vdW-DF2 predicts that FeB2 in P6/mmm (remark: doubtful: it relaxed to a cell whose proportions differ from the given one's by over 8%) has a density of states within about 0.2 eV of the Fermi energy of 0.910 states/eV per atom, a ⟨v_F⟩ of 2.212 10⁵ m/s, a spin polarization around the Fermi energy of -58.67 %, a Hill shear modulus of 73.22 GPa, a polycrystalline Young's modulus (Hill) of 197.4 GPa and a c11 of 440.9 GPa. BEEF-vdW predicts that Sc4BiSe3 in I4/mmm has an atomic volume of 23 Å³/atom. BEEF-vdW gives HfZrVS6 in Cm (no spin) a theoretical electronic band gap of 0.0 eV. When CdS (P63mc) at ambient pressure is measured, the band gap is 2.58 eV (at 1.3 K). mTASK predicts that cadmium(II) sulfide in R3m (external pressure of 3 GPa) has a theoretical E_g (direct) of 3.075 eV. Experiment gives MgV2O4 (Fd-3m) a volume of 10.66 Å³/atom (diffraction). PET-OMat-S (machine-learned potential) gives MgV2O4 in Cmcm an atomic volume of 10 Å³/atom. revM11 predicts that ZnSnSSe in P63mc ((0001) in-plane biaxial strain of +1%) has a theoretical E_g (direct) of 5.306 eV. DFT (r2SCAN) gives RbBaP in F-43m a strong-absorption onset (α = 10 μm⁻¹) of 2.159 eV, an optical reflectance for 589 nm light of 28.38 %, a refractive index at 589 nm of 3.229, an imaginary part of the refractive index at 589 nm of 0.384, a refractive index at 193 nm of 1.727 and an imaginary part of the refractive index at 193 nm of 1.436. DFT (r2SCAN) gives Ca4HfPtO8 in P2/m ((010) in-plane biaxial strain of -4.5%) an a-axis lattice constant of 5.470 Å, a length of lattice vector b of 3.333 Å, a cell parameter along the c axis of 9.257 Å, a density of 6.513 g cm⁻³, an average nearest-neighbor distance of 2.111 Å and a d_min(Hf–first shell) of 2.015 Å.